formula  symmetry  theory  V/N [A^3/atom]  experimental value
P1 Ru1 Sc1  P-62m  DFT (r2SCAN)  14.9  -
Er1 O2 Rb1  R-3m  r²SCAN+rVV10  16.4  volume 16.66 Å³/atom (diffraction)
Mg4TiN4  P-1  r²SCANh  11.8  -
Co1 Ge1 Pb1  F-43m  DFT (r2SCAN)  18.7  -
Ti2Mo2C3  C2/m  DFT (r2SCAN)  11.3  -
B1 Nb1 W1  Cmcm  DFT (r2SCAN)  12.9  -
Ag1 F4 O1 V1  P2<sub>1</sub>/c  r²SCAN+rVV10  12.2  -
Zn3BeTe4  P-43m  r²SCAN+rVV10  26.6  -
La3 O6 Rh1  R-3  hybrid DFT (HSE06)  15.4  -
Ta1 W2  Fmmm  r²SCAN+rVV10  16.3  -
In2 Mg1 N2  R-3m  r²SCAN+rVV10  14.4  -
Ag1 Cd2 Se4 Tl1  Cm  r²SCAN+rVV10  28.5  -
BiNbO4  P-1  hybrid DFT (HSE06)  13.8  volume 13.55 Å³/atom (diffraction)
PtIn6Ge2O9  Fm-3m  DFT (r2SCAN)  14.3  volume 14.14 Å³/atom (293 K, diffraction)
rocksalt YSb  Fm-3m  DFT (r2SCAN)  29.9  volume 29.28 Å³/atom (diffraction)
Ca1 O9 Ti4  P4/n  r²SCAN+rVV10  11.6  -